Calculated properties

We ran EAM (force field) on CoFe (Amm2) (-0.5% uniaxial strain along [001]) and found that its V/N is 11.3 Å³ per atom. As measured, unstrained CoFe (Pm-3m) has a volume of 11.66 Å³/atom (diffraction).

When B<sub>6</sub>N<sub>5</sub>As (Cm, no. 8) is calculated with DFT-PBEsol (remark: without LO-TO splitting), the maximum zone-center phonon frequency (no LO-TO splitting) is 1100 1/cm.

We ran DFT (LDA) on La<sub>2</sub>TiNiO<sub>6</sub> (Fm-3m, no. 225) and found that its theoretical electronic band gap is 0.76 eV.

We ran DFT-PBE on Pb<sub>2</sub>LaNbO<sub>6</sub> (C2/m, no. 12) and found that its electron band mass is 0.36 m_0.

When Ti<sub>3</sub>MoN<sub>2</sub> (Imm2, no. 44) (+3% axial strain along [001] at fixed cross-section) is calculated with DFT-r2SCAN, the electronic DOS in a window of about ±0.2 eV centered on the Fermi energy is 0.670 states/eV per atom, the E<sub>strained</sub> − E<sub>unstrained</sub> is 8.654 meV atom⁻¹ and the uniaxial normal stress (compression negative) is 7.531 GPa.

When Ni<sub>3</sub>Ga<sub>4</sub> (C2/m, no. 12) (+3% [010]/[100] shear strain) is calculated with DFT (LDA), the electronic DOS in a window of about ±0.2 eV centered on the Fermi energy is 0.458 states/eV per atom.

When zinc blende Si<sub>0.5</sub>Ge<sub>0.5</sub> is calculated with optB88-vdW, the theoretical electronic band gap is 0.81 eV. As measured, Si0.5Ge0.5 (alloy, amorphous) has an optical gap of 1.45 eV (film, hydrogenated a-Si,Ge:H, about 50 at.% Ge, glow discharge, Tauc plot).

We ran HSE06@PBE on ordered CsTlI1.5Cl1.5 (R3m) (+1% biaxial strain parallel to (0001)) and found that its theoretical electronic band gap is 1.16 eV.

We ran DFT-r2SCAN on In<sub>2</sub>AlSb<sub>3</sub> (P3m1, no. 156) and found that its V/N is 33.2 Å³ per atom.

We ran PBE+D3 on ordered GaAs<sub>0.875</sub>P<sub>0.125</sub> (P3m1, no. 156) ((0001) plane strained biaxially by -1.6%) and found that its theoretical E<sub>g</sub>^dir is 0.637 eV.

We ran DFT (LDA) on L12 MgAg3 (Pm-3m) and found that its electronic DOS in a window of about ±0.2 eV centered on the Fermi energy is 0.277 states/eV per atom and its mean Fermi velocity ⟨v<sub>F</sub>⟩ is 11.98 10⁵ m/s.

When GeSi<sub>2</sub>C<sub>3</sub> (P6<sub>3</sub>mc, no. 186) is calculated with GFN1-xTB (tight binding), the theoretical E<sub>g</sub>^dir is 3.352 eV.

We ran r2SCAN+D3(BJ) on Mo<sub>3</sub>VSe<sub>8</sub> (Pmm2, no. 25) (+3% [001]/[010] shear strain) and found that its nearest-neighbor distance averaged over all atoms is 2.505 Å, its distance from selenium to the closest atom in its first coordination shell is 2.469 Å and its longest center-to-vertex distance in the Se coordination polyhedron is 2.530 Å.

We ran DFT-PBE on ordered LiTa<sub>0.5</sub>Nb<sub>0.5</sub>O<sub>3</sub> (R-3, no. 148) and found that its theoretical E<sub>g</sub>^dir is 3.049 eV.

We ran DFT-r2SCAN on ordered Os<sub>2</sub>Al<sub>0.5</sub>Ga<sub>0.5</sub>O<sub>4</sub> (F-43m, no. 216) and found that its electronic DOS in a window of about ±0.4 eV centered on the Fermi energy is 0.445 states/eV per atom, its spin polarization near E<sub>F</sub> is -45.43 % and its maximum site-projected spin moment is 0.534 μB.

When Ca<sub>2</sub>AsH (P-6m2, no. 187) (under 6 GPa pressure) is calculated with DFT-PBEsol, the V/N is 24.4 Å³ per atom.

We ran DFT-r2SCAN on CsCu<sub>4</sub>As<sub>3</sub> (P4/mmm, no. 123) and found that its theoretical electronic band gap is 0.00 eV.

When Cd<sub>5</sub>Hg<sub>2</sub>S<sub>7</sub> (R3m, no. 160) is calculated with PET-OMat-S (machine-learned potential), the G<sub>Hill</sub> is 17.65 GPa, the E<sub>Hill</sub> is 47.58 GPa, the c<sub>11</sub> is 81.76 GPa, the c<sub>12</sub> is 40.18 GPa, the c<sub>13</sub> is 34.89 GPa and the c<sub>33</sub> is 86.11 GPa.

When LiCoOSe (R3m, no. 160) (under 4.5 GPa pressure) is calculated with DFT-PBEsol, the lattice parameter a is 3.110 Å, the unit cell dimension c is 16.44 Å, the mass density is 5.816 g/cm3, the nearest-neighbor distance averaged over all atoms is 2.059 Å, the distance from cobalt to the closest atom in its first coordination shell is 2.108 Å and the longest center-to-vertex distance in the Co coordination polyhedron is 2.225 Å.

We ran DFT-r2SCAN on MoPt<sub>2</sub>Si<sub>3</sub> (Pmc2<sub>1</sub>, no. 26) and found that its V/N is 14.7 Å³ per atom. Experimentally, it has a volume of 14.57 Å³/atom (293 K, diffraction).

When ordered GaSe<sub>0.5</sub>S<sub>0.5</sub> (P-6m2, no. 187) is calculated with r2SCAN+rVV10 (remark: doubtful: it includes the strain energy of another functional's geometry), the E<sub>f</sub> is -0.73 eV/atom.

When NbMn (R-3m) is calculated with DFT-PBE, the lattice parameter a is 2.987 Å, the unit cell dimension c is 11.58 Å, the mass density is 8.231 g/cm3 and the nearest-neighbor distance averaged over all atoms is 2.588 Å.

We ran DFT-PBEsol on Hf<sub>2</sub>ZrNbO<sub>8</sub> (Pmm2, no. 25) ((001) plane strained biaxially by +0.75%) (remark: doubtful) and found that its electronic DOS in a window of about ±0.4 eV centered on the Fermi energy is 0.255 states/eV per atom.

We ran PET-OMat-S (machine-learned potential) on theta-TaN (P-6m2, no. 187) (+1.2% [0001] uniaxial strain) (remark: without LO-TO splitting) and found that its maximum zone-center phonon frequency (no LO-TO splitting) is 513 1/cm.

When beta-quartz SiO<sub>2</sub> ((10-10) plane strained biaxially by +1%) is calculated with DFT-r2SCAN, the V/N is 13.8 Å³ per atom. When unstrained SiO2 (P6222) is measured, the volume is 13.23 Å³/atom (diffraction).

We ran MS2 on monoclinic HfO2 (P21/c) and found that its theoretical E<sub>g</sub>^dir is 4.306 eV. In experiments on HfO2 (P21/c), the smallest direct gap is 5.61 eV (monoclinic, powder, 300 K, diffuse reflectance).

We ran MACE-MPA-0+D3(BJ) (machine-learned potential) on WSeTe (P-6m2) (+1.5% biaxial strain in the (0001) plane, other dimensions held) and found that its E<sub>strained</sub> − E<sub>unstrained</sub> is 5.752 meV atom⁻¹ and its average in-plane stress (tensile positive) is 2.739 GPa.

When Ba<sub>4</sub>BiAs (Cmcm, no. 63) ((100) plane strained biaxially by +0.75%) is calculated with WC, the electronic DOS in a window of about ±0.4 eV centered on the Fermi energy is 0.555 states/eV per atom, the E<sub>strained</sub> − E<sub>unstrained</sub> is 0.999 meV atom⁻¹ and the average in-plane stress (tensile positive) is 0.526 GPa.

We ran r2SCAN+D3(BJ) on NbW3Se8 (Pmm2) and found that its mass density is 8.476 g/cm3, its nearest-neighbor distance averaged over all atoms is 2.537 Å, its lattice parameter a is 3.340 Å, its length of lattice vector b is 12.94 Å, its unit cell dimension c is 5.784 Å and its mean bond length between the W site and its 6 nearest neighbours is 2.537 Å.

We ran PET-MAD-S 1.6 (machine-learned potential) on ordered Cu<sub>2</sub>Sb<sub>0.5</sub>As<sub>0.5</sub> (P4mm, no. 99) and found that its V/N is 15.1 Å³ per atom.

We ran SevenNet-l3i5 (machine-learned potential) on a nanosheet of TiMoTe<sub>4</sub> (uniaxial strain of -2% parallel to the shortest primitive vector) (remark: doubtful: it relaxed to a cell whose proportions differ from the given one's by over 8%) and found that its E<sub>strained</sub> − E<sub>unstrained</sub> is 1.036 meV atom⁻¹ and its uniaxial stress (tension positive) is -0.433 N/m.

We ran GFN1-xTB (tight binding) on hexagonal-diamond Ge (P63/mmc) and found that its lowest zone-center optical phonon frequency (negative if imaginary) is 49.09 1/cm.